With MS2, Reuss's bound, as under hydrostatic pressure, we obtain for ClCrO in Pmmn a bulk elastic modulus of 8 GPa. In the lab, it shows a bulk modulus of 29 GPa (orthorhombic FeOCl-type layered ambient phase, single crystal, single-crystal x-ray diffraction in diamond anvil cell).
With PBE0, we obtain for WOCl4 in I4 (remark: the highest of several in any direction) a LO phonon frequency at Γ of 970 cm^-1.
Calculations on BaMn2Sb2 in I4/mmm with AM05 yield a μ_spin(Mn) of 3.48 Bohr magnetons. When BaMn2Sb2 (I4/mmm) is measured, the ordered moment is 3.83 μB (for Mn, at 6 K, by neutron diffraction, on a single crystal).
Calculations on H3LiO6Se2 in Pc (on the r2SCAN structure) with r²SCAN0 yield a computed minimum direct band gap of 6.97 eV. When H3LiO6Se2 (Pc) is measured, the optical gap is 4.9 eV (single crystal, 293 K, optical absorption edge).
Calculations on CaFeO6Si2 in C2/c with r²SCAN0 yield a μ_spin(Fe) of 3.52 Bohr magnetons.
With revPBE+D3, we obtain for AlC2Ti3 in P63/mmc a volume of 12.1 A^3/atom.
Calculations on C15 LuRh2 in Fd-3m with vdW-DF-cx yield a total magnetic moment per atom of 0.00 μB/atom.
With PBE0, we obtain for B3Ca4GdO10 in Cm a static ε_r of 10.5. Measurements on it find a static permittivity of 13.3 (along b, capacitance at 100 kHz).
With an optimally tuned hybrid with spin-orbit coupling, we obtain for Li2In2SiSe6 in Cc (on the r2SCAN+rVV10 structure) a computed bandgap of 3.03 eV. When it is measured, the band gap is 2.54 eV (powder).
With HSE06 with spin-orbit coupling, we obtain for BiTaO4 in Pnna (on the r2SCAN structure) a computed bandgap of 4.19 eV. Measurements on BiTaO4 (P-1) find a band gap of 2.77 eV (powder, UV-visible diffuse reflectance).
With RPBE, we obtain for GeIn2Na2Se6 in Cc a computed bandgap of 1.50 eV. When it is measured, the band gap is 2.47 eV (powder, UV-vis-NIR diffuse reflectance).
Calculations on KVO3 in Pbcm (on the r2SCAN+D4 structure) with r2SCAN yield a high-frequency dielectric constant ε_∞ of 3.18.
Calculations on AlAu2Hf in Fm-3m with HSE06 yield a formation energy from the elements of -0.53 eV/atom.
With r²SCAN+rVV10, we obtain for alpha-Sm in R-3m (remark: in its own antiferromagnetic order; 4f moments left out) a total magnetic moment per atom of 0.00 μB/atom.
Calculations on B20 GeRu with SCAN yield a volume of 14.1 A^3/atom.
Calculations on B6Ca in Pm-3m with HSE06 yield a unit-cell parameter a of 4.135 Å. When B6Ca (Pm-3m) is measured, a = 4.152 Å (B6Ca type, 300 K, X-ray diffraction).
Calculations on half-Heusler PtSnTi in F-43m with vdW-DF3-opt2 yield a volume of 19.7 A^3/atom. As measured, it has a volume of 19.48 Å³/atom (diffraction).
Calculations on monoclinic O49W18 with HSE06+D3 yield a unit-cell parameter a of 13.968 Å, a lattice parameter b of 3.759 Å, a cell parameter along the c axis of 17.606 Å and a unit cell parameter beta of 110.54 deg. Experiment gives O49W18 (P2/m) a = 18.329, b = 3.784, c = 14.037 Å (polycrystal, powder X-ray diffraction, on the paper's own axes).
Calculations on alamosite (O3PbSi) with PBEsol yield a computed bandgap of 3.07 eV.
Calculations on cadmoselite (CdSe) (on the r2SCAN+rVV10 structure) with LC-ωPBE yield a computed bandgap of 6.06 eV. Experimentally, it has a band gap of 1.7 eV (hexagonal).
With r²SCAN, corrected for spin-orbit coupling, we obtain for C11b Si2W a formation energy from the elements of -0.29 eV/atom. Measurements on it find a formation enthalpy of -92 kJ/mol (MoSi2-type, C11b, 298 K).
Calculations on berndtite (S2Sn) in P-3m1 with RPBE (remark: it relaxed far from the starting structure) yield a volume of 31.6 A^3/atom.
With revPBE, we obtain for hexagonal CW an effective isotropic shear modulus μ of 276 GPa, a polycrystalline Young's modulus E of 666 GPa, a Poisson's ratio (polycrystalline average) of 0.206, a single-crystal elastic constant C11 of 686 GPa, a single-crystal elastic constant C12 of 224 GPa and a single-crystal elastic constant C13 of 166 GPa. Experiment gives it a shear modulus of 270 GPa (298 K), a Young's modulus of 720 GPa (298 K), a Poisson's ratio of 0.21 (ceramic, typical value), a C11 of 720 GPa (single crystal, ultrasonic pulse-echo), a C12 of 254 GPa (single crystal, ultrasonic pulse-echo) and a C13 of 267 GPa (single crystal).
With PBE+D3, we obtain for chalcopyrite As2CdGe a unit-cell parameter a of 5.976 Å and a cell parameter along the c axis of 11.296 Å. Measurements on it find a = 5.943, c = 11.217 Å (chalcopyrite, 298 K).